Calculated properties

| compound | symmetry | case | lab value | functional | remark | V/N [Å3/atom] |
|---|---|---|---|---|---|---|
| ScI3 | P63/m | initialized in the P63 phase | - | LDA | - | 37.0 |
| Ba3Ga2O6 | I4/mmm | - | - | GGA-PBEsol | - | 15.2 |
| TaPtCu2 | Pmmn | - | - | SevenNet-l3i5 (machine-learned potential) | - | 14.3 |
| W3ReS8 | P-6m2 | (0001) plane strained biaxially by +1.5% | - | rev-vdW-DF2 | - | 18.3 |
| MnFe2Si3 | Cmmm | - | - | HSE | doubtful | 13.9 |
| O | P42/mnm | at 1.5 gigapascals | - | SevenNet-0+D3(BJ) (machine-learned potential) | - | 16.9 |
| Sn3Ge2Si | P3m1 | (0001) plane strained biaxially by +1.5% | - | r²SCAN | - | 29.0 |
| AgIn | Pm-3m | - | - | PET-MAD-S 1.6 (machine-learned potential) | - | 20.6 |
| CoPt7 | Fm-3m | -1% biaxial strain in the (001) plane | - | MEAM (force field) | - | 14.6 |
| Ru3GaGe2 | P6/mmm | P6/mmm ordering, 60% unlike pairs | - | r²SCAN | - | 16.5 |
| LaZnAlGaSn | P4mm | - | - | PET-OMAD-S (machine-learned potential) | - | 21.5 |
| Mg2Ti2Ir2InAl | P-4m2 | (001) plane strained biaxially by +0.5% | - | r²SCAN | - | 15.8 |
| Ag2HgSnSTe3 | Cm | (010) plane strained biaxially by -0.8% | - | PET-OMat-S (machine-learned potential) | - | 32.0 |
| InSc3N4 | R3m | (0001) plane strained biaxially by +3.6% | - | r²SCAN | - | 15.5 |
| ZrPd8 | I4/mmm | - | - | GFN1-xTB (tight binding) | - | 16.6 |
| CdZnSeTe | R3m | - | - | HSE | - | 29.0 |
| PuSi | F-43m | - | PuSi (Pnma): volume = 21.85 Å³/atom (diffraction) | GGA-PBEsol | not the ground state | 31.7 |
| Zn2AuAl | P4/mmm | - | - | MACE-MPA-0 (machine-learned potential) | - | 16.0 |
| AgCu2Al4 | Cmmm | - | - | r²SCAN | - | 15.1 |
| C10H5ClO3 | P-1 | - | volume = 10.95 Å³/atom (100 K, diffraction) | r2SCAN+D3(BJ) | - | 10.7 |
| CsAg2CdF5 | Immm | - | - | r²SCAN | - | 17.6 |
| CS2 | Cmce | - | - | rVV10 | - | 24.8 |
| Mo8Ni | I4/mmm | - | - | r2SCAN+rVV10 | - | 15.1 |
| N-Nb2O5 | C2/m | -2.4% biaxial strain in the (001) plane | unstrained Nb2O5 (C2/c): volume = 11.91 Å³/atom (diffraction) | r²SCAN | doubtful: the cell isn't fully relaxed | 13.6 |
| SnSHCl | R3m | - | - | HSE06+D3(BJ) | - | 16.9 |
| ScAgCuAl | F-43m | - | - | SCAN | - | 16.0 |
| Sr2CuPd3P4 | P-4m2 | - | - | r²SCAN | - | 17.9 |
| FeSi | Pm-3m | (111) plane strained biaxially by +1% | - | vdW-DF3-opt2 | - | 10.4 |
| MgTaAu6 | P4/mmm | - | - | PET-MAD-S 1.6 (machine-learned potential) | - | 17.7 |
| Au2Se | P-3m1 | - | - | r²SCAN | - | 20.1 |
| Ga4Al2PSb5 | P3m1 | - | - | r²SCAN | - | 27.5 |
| CsSbTe2 | R3m | - | - | GGA-PBEsol | - | 38.2 |